Compound, Space group, Case, lab value, Functional, Remark, Result
L10 PtFe, P4/mmm, -4.5% equibiaxial strain in (110), "PtFe (P4/mmm): ordered moment = 2.8 μB (for Fe, by neutron diffraction, on a bulk sample)", PBEsol, not the ground state, "density of states within about 0.4 eV of the Fermi level 1.074 states/eV per atom; largest spin moment on one atom 2.741 μB; energy relative to the unstrained cell 62.16 meV/atom; mean in-plane stress, positive in tension -18.17 GPa"
trigonal VSn₃S₄Se₄, P3̄m1, -, -, PBE+D3(BJ), -, density of states within about 0.4 eV of the Fermi level 0.253 states/eV per atom; spin polarisation near the Fermi level 67.27 %; largest spin moment on one atom 1.285 μB
Si2GeSn, Cm, +1% biaxial strain in the (001) plane, -, PBEsol, -, "density of states within about 0.4 eV of the Fermi level 0.096 states/eV per atom; energy relative to the unstrained cell 2.204 meV/atom; mean in-plane stress, positive in tension 1.579 GPa"
SnMoSe4, P-3m1, -, -, PBE, -, density of states within about 0.4 eV of the Fermi level 0.283 states/eV per atom